Simulation summary

Ta3Mo3Sb2 in R32 by TM -> atomic volume 17.1 Å3/atom
SrCuAs in P63/mmc by PBEsol -> electronic density of states near the Fermi level (within about 0.2 eV) 0.111 states/eV per atom
InGa₃P₃Sb in Pm by PBEsol (remark: without LO-TO splitting) -> highest Γ-point phonon frequency 342 cm⁻¹
Y₂Au₂Al in Cmmm by PBEsol -> min. optical phonon freq. at Γ (imag. as negative) 70.35 cm⁻¹
Hf₃TiRh₄Bi₄ in P-43m by HSE06 -> min. optical phonon freq. at Γ (imag. as negative) 73.27 cm⁻¹
BaMg₂AsSb in P3m1 by r2SCAN -> E_f -1.04 eV per atom
RaAg₂Cl₆ in Immm by r2SCAN -> electronic density of states near the Fermi level (within about 0.2 eV) 0.324 states/eV per atom, GH 9.53 GPa, Young's modulus (Voigt–Reuss–Hill average) 26.13 GPa, νH 0.371, polycrystalline P-wave velocity 3.258 km/s, isotropic aggregate VS 1.477 km/s
FeNiSi₂ in P4/mmm by BLYP (remark: doubtful: it includes the strain energy of another functional's geometry) -> E_f 0.05 eV per atom
GeSb2S4 in R-3m, -3% biaxial strain in the (0001) plane by r2SCAN+rVV10 -> min. optical phonon freq. at Γ (imag. as negative) 42.73 cm⁻¹
SiO₂ (silica) in P6₃22, +2.4% uniaxial strain along [0001], other dimensions held by HSE06 -> theoretical minimum direct band gap 7.265 eV, elastic strain energy 7.031 meV per atom, stress along the uniaxial loading direction (positive for tension) 5.888 GPa [experimental value: unstrained SiO2 (P42/mnm): optical gap 8.75 eV (single crystal, 290 K, optical absorption threshold)]
CuNiSn₄ in R-3m by PET-OMat-S (machine-learned potential) -> GH 20.65 GPa, Young's modulus (Voigt–Reuss–Hill average) 56.42 GPa, second-order elastic constant C11 95.27 GPa, second-order elastic constant C12 55.68 GPa, second-order elastic constant C13 60.48 GPa, second-order elastic constant C33 88.60 GPa
NaP₃ in I4/mcm by HSE06 -> theoretical minimum direct band gap 1.269 eV
Cu2STe in P-4m2, +1.6% biaxial strain in the (100) plane by MACE-MPA-0 (machine-learned potential) -> elastic strain energy 2.187 meV per atom, average in-plane normal stress (+ tensile, − compressive) 0.985 GPa
Pt₂RhAuZn₂ in I4/mmm by r2SCAN -> E_f -0.34 eV per atom
PdNiSn in P42/mmc by r2SCAN -> atomic volume 17.1 Å3/atom
Sc6P3TeSe2 in C2/m, on the lattice of Sc6As3TeSe2 by r2SCAN -> min. optical phonon freq. at Γ (imag. as negative) 107.5 cm⁻¹